compound	case	theory	remark	theoretical largest gap near E_F [eV]	experiment
wurtz-stannite Ag2CdSiS4	substitutional Sb on the Si site (Sb_Si), substituted fraction x = 1/4	DFT-HSE06	doubtful	0.702	undoped Ag2CdSiS4 (Pmn21): band gap = 2.56 eV (powder, diffuse reflectance)